When Al₂GeS (I4̄2d) is calculated with PET-MAD-S 1.6 (machine-learned potential), the C44 is 44.32 GPa, the νH is 0.291, the longitudinal wave speed cL in a polycrystal is 6.172 km s⁻¹, the polycrystalline transverse sound velocity is 3.351 km s⁻¹ and the Debye temperature from elastic constants is 398.4 K.

When Ti2VRh (P4/mmm) is calculated with r2SCAN meta-GGA, the cell volume per atom is 15 Å^3/atom.

When MnCoTe (F-43m) (+3% uniaxial strain along [111]) is calculated with GGA-PBEsol, the D(E) averaged from about 0.2 eV below to about 0.2 eV above EF is 0.423 states/eV per atom, the Fermi velocity averaged over the Fermi surface is 4.539 10⁵ m/s, the spin polarization near the Fermi level is 99.99 %, the maximum local spin moment is 3.459 μB, the energy relative to the unstrained structure is 6.072 meV/atom and the axial stress under uniaxial loading (tensile positive) is 3.976 GPa.

We ran GGA-PBEsol on BaIn₂Te₄ (P4/nbm) and found that its B0 is 23 GPa.

We ran DFT-LDA on AgCuF₆ (P312) and found that its formation energy per atom is -1.3 eV/atom.

When Y₂AgGe (Amm2) is calculated with GGA-PBEsol, the lowest q = 0 optical phonon frequency ν_opt (minus sign if imaginary) is 86.29 cm⁻¹, the λe-ph is 0.239 and the mean free path le of conduction electrons at 300 K is 5.392 nm.

When Na₂TlPSe₄ (I4̄2m) (at 4 GPa) is calculated with AM05, the cell volume per atom is 25 Å^3/atom.

When Li₄AuI₂Cl (P2/m) is calculated with GGA-PBEsol, the me* is 0.25 mₑ.

When BaGa₄Zn₃ (P4/mmm) is calculated with PET-OMat-S (machine-learned potential), the formation energy per atom is -0.2 eV/atom.

We ran PET-OMat-S (machine-learned potential) on Cu₂Al₃ (P3̄m1) and found that its formation energy per atom is -0.2 eV/atom.

When WCu₂ (I4/mmm) is calculated with PET-OMat-S (machine-learned potential) (remark: without LO-TO splitting), the highest phonon wavenumber at q = 0 (without LO–TO splitting) is 225 cm⁻¹.

We ran PBEsol+D3(BJ) on C6N4 (P21/c) and found that its calculated band gap is 2.1 eV.

When Ti₂Pd₂NiCuZn₂ (P4̄m2) is calculated with HSEsol+SOC, the calculated band gap is 0.0 eV.

We ran GGA-PBEsol on Be2RuH6 (Fm-3m) (remark: without LO-TO splitting) and found that its highest phonon wavenumber at q = 0 (without LO–TO splitting) is 2214 cm⁻¹.

We ran HISS+SOC on Ag4TiTe4 (I-42m) and found that its C13 is 28.93 GPa, its C33 is 47.23 GPa, its C44 is 12.01 GPa, its νH is 0.341, its longitudinal wave speed cL in a polycrystal is 2.933 km s⁻¹ and its polycrystalline transverse sound velocity is 1.442 km s⁻¹.

When BeAgAuGeS4 (I-4) is calculated with SG4, the lowest q = 0 optical phonon frequency ν_opt (minus sign if imaginary) is -35.99 cm⁻¹.

When SrGe₂Se₃ (P3̄m1) is calculated with GW (G0W0@PBE), the calculated band gap is 1.2 eV.

When Ga4As3Bi (P-43m) is calculated with MACE-MPA-0 (machine-learned potential) (remark: without LO-TO splitting), the highest phonon wavenumber at q = 0 (without LO–TO splitting) is 227 cm⁻¹.

When MoNi₃Al₂ (P4/mmm) is calculated with r2SCAN meta-GGA, the formation energy per atom is -0.4 eV/atom.

We ran MACE-MPA-0 (machine-learned potential) on LaNbO4 (I41/a) and found that its cell volume per atom is 15 Å^3/atom. In experiments on LaNbO4 (C2/c), the volume is 13.85 Å³/atom (diffraction).

When RbInSnBr₆ (P312) is calculated with MACE-MPA-0 (machine-learned potential), the C44 is 4.31 GPa, the νH is 0.334, the longitudinal wave speed cL in a polycrystal is 2.103 km s⁻¹, the polycrystalline transverse sound velocity is 1.049 km s⁻¹ and the Debye temperature from elastic constants is 101.0 K.

We ran HSE06 hybrid DFT on GaAlAs₂ (R3m) and found that its calculated min. direct gap is 1.812 eV.

We ran HSE06 hybrid DFT on CaPtLi₂ (P4/mmm) (on the lattice of CaPtAu2) and found that its lowest q = 0 optical phonon frequency ν_opt (minus sign if imaginary) is -79.30 cm⁻¹.

When SrZrPd₂ (P4/mmm) (-1.5% biaxial strain in the (001) plane, other dimensions held) is calculated with HSE06 hybrid DFT, the D(E) averaged from about 0.2 eV below to about 0.2 eV above EF is 0.527 states/eV per atom, the energy relative to the unstrained structure is 6.084 meV/atom and the mean in-plane stress σ∥ (positive = tensile) is -3.006 GPa.